Calculated properties

## zinc orthovanadate (Cmce), phosphorus atom occupying a zinc lattice site (site 1 of 2), 1 in 6
DFT-HSE06 results
theoretical largest gap near E_F: 1.069 eV
theoretical energy gap between occupied and unoccupied states: 0.000 eV
net spin magnetisation per cell: 3 μ_B
maximum site-projected spin moment: 1.448 μ_B
measured: undoped Zn3V2O8 (Cmce): band gap = 2.96 eV (powder, UV-vis absorption edge with integrating sphere)

## K4CdBi2 (R-3m), (11-20) surface plane, 12.2 Å film
DFT-PBEsol results
ionization potential (IP): 3.07 eV

## Mg4Ni2PdCu (C2/m)
DFT-HSE06 results
remark: doubtful: it includes the strain energy of another functional's geometry
mixing enthalpy with respect to R-3m Mg4Pd3Cu and R-3m Mg4Ni3Cu: 8.430 meV/atom

## HfNi2Si2 (P4/nmm), (100) surface plane, 5.5 Å film
DFT-HSE06 results
vacuum work function: 4.61 eV

## Au3AgSn3 (R-3), zinc atom occupying a silver lattice site, 1 in 4
DFT-r2SCAN results
energy of substitution: 0.11 eV

## BaPb2C2O6F2 (R-3m), sheet, 1 layer
DFT-PBEsol results
remark: doubtful: it includes the strain energy of another functional's geometry
E_f: -2.04 eV atom⁻¹

## PtNi3Si5 (P3m1), neutral nickel vacancy defect (next to 4 Si), 36-atom cell
DFT-PBEsol results
DOS near E_F (about ±0.4 eV): 0.289 states/eV per atom

## La3Ni3Ge2, (001) slab, about 8 Å thick (on the ordered crystal's own axes), with Y for the outermost La
vdW-DF2 results
DOS near E_F (about ±0.2 eV): 1.069 states/eV per atom

## rock-salt strontium polonide, (110) surface plane, 11.9 Å film
revTPSS results
ionization potential (IP): 3.91 eV

## Fe3Ir (Pmmn), (100) surface plane, 6.0 Å film
MS-PBEl results
remark: doubtful: it includes the strain energy of another functional's geometry
surface formation energy: 2.67 J m-2

## Zr3TiNi4In2Sb2 (C2)
DFT-PBEsol results
mean atomic volume: 18.2 Å^3/atom

## Mg3Y3PtSi2 (P-62m)
HISS+SOC results
theoretical band gap: 0.00 eV

## Ga2AsSb (Pmn21)
DFT-r2SCAN results
theoretical band gap: 0.29 eV
measured: GaAs0.5Sb0.5 (alloy, F-43m): band gap = 0.81 eV

## ZrAgZnSn (Pmmm)
DFT-r2SCAN results
DOS near E_F (about ±0.4 eV): 0.338 states/eV per atom

## Co5Ga4Ge (P4/mmm), (101) surface, 11.1 Å film
DFT-PBEsol results
surface formation energy: 2.28 J m-2

## Ru3Ir3Co (R3m)
PET-OMat-S (machine-learned potential) results
E_f: 0.03 eV atom⁻¹

## CoNi2Al2, (001) slab, about 7 Å thick (on the ordered crystal's own axes), with Ag for the outermost Ni
BLYP results
DOS near E_F (about ±0.2 eV): 0.421 states/eV per atom
degree of spin polarisation around E_F: 28.66 %
maximum site-projected spin moment: 0.240 μ_B

## Ca2CuZn4Ge3 (P-4m2), neutral Ge vacancy (4-fold site), 30-atom cell, from the pure elements
DFT-PBEsol results
defect formation energy: 1.31 eV

## SrLa2 (I4/mmm), (110) surface plane, 7.9 Å film
DFT-HSE06 results
remark: doubtful: it includes the strain energy of another functional's geometry
surface formation energy: 0.56 J m-2

## Pd6ZnIn5 (C2/m), (010) surface plane, 20.5 Å film
DFT-PBEsol results
surface formation energy: 0.93 J m-2

## La5Pt2 (C2/c)
PET-OMAD-S (machine-learned potential) results
lowest Γ-point phonon frequency excluding acoustic modes (imaginary reported as negative): 29.04 cm^-1

## CrMo2CN2 (P-6m2)
r2SCAN+rVV10 results
DOS near E_F (about ±0.4 eV): 0.582 states/eV per atom

## K4NiO4 (C2/m)
DFT-r2SCAN results
theoretical band gap: 0.15 eV

## Mg2Pt (I4/mcm)
HSE12s results
remark: doubtful
DOS near E_F (about ±0.2 eV): 0.170 states/eV per atom